Calculations on the (001) tetragonal CsIF surface (I4/mmm) (t_film = 10.5 Å) with r²SCAN yield a mean distance to the nearest neighbour of 2.692 Å, a distance between the film's outermost nuclei of 7.763 Å and a shortest distance between two atoms of 2.567 Å.
Calculations on Zn substituting for Mg in MgNi4Sb (F-43m) (1 in 4) with revTPSS yield a density of states within about 0.4 eV of the Fermi level of 0.979 states/eV per atom.
With HISS, we obtain for the (11-20) rhombohedral Ir2CoPt surface (R3m) (t_film = 5.4 Å) a calculated band gap of 0.00 eV.
Calculations on a film with its surfaces parallel to the (100) planes of ScHfSn (~8 Å thick ({110} of the parent tetragonal lattice), outermost Sc replaced by Lu) with MS1 yield a density of states within about 0.2 eV of the Fermi level of 0.899 states/eV per atom.
With DFT-LDA, we obtain for a tin atom occupying an antimony lattice site (site 1 of 2) in orthorhombic Sc4Sb3Se (Cmmm) (1 in every 12 substituted) (remark: doubtful: it includes the strain energy of another functional's geometry) a substitution energy of 0.88 eV.
Calculations on the (311) L12 VRh3 surface (t_film = 5.7 Å) with r²SCAN+D3(BJ) yield a density of states within about 0.2 eV of the Fermi level of 1.023 states/eV per atom.
Calculations on a neutral missing indium atom (site 1 of 5) in orthorhombic In5AlAs2Sb4 (Pmm2) (24-atom supercell) with GGA-PBEsol yield a mean outward shift of the defect site's first shell of neighbours of -0.138 Å and a largest shift of a host atom of 1.127 Å.
With MS0, we obtain for the (100) surface of CsAlTe2 (C2/c) (11.1 Å film) an electron affinity of 2.45 eV.
Calculations on a silicon atom occupying a gallium lattice site (site 6 of 8) in rhombohedral ordered GaP0.75As0.25 (R3m) (1 in every 24 substituted) with PET-OMAD-S+D3(BJ) (machine-learned potential) yield a substitution energy of 0.48 eV.
With HSE12s, we obtain for the (110) tetragonal ordered Hf0.8Zr0.2C surface (I4/mmm) (t_film = 4.6 Å) a work function of 3.06 eV.
Experimentally, TiPt8 (I4/mmm) has a = 8.312, c = 3.897 Å (diffraction). With r²SCAN, we obtain for tetragonal TiPt8 (I4/mmm) a lattice constant a of 8.351 Å and a lattice constant c of 3.911 Å.
With GGA-PBEsol, we obtain for a magnesium atom occupying a bismuth lattice site in trigonal SrBi2O6 (P-31m) (1 in every 6 substituted) a net spin moment of the cell of 3 μB and a largest spin moment on one atom of 0.442 μB.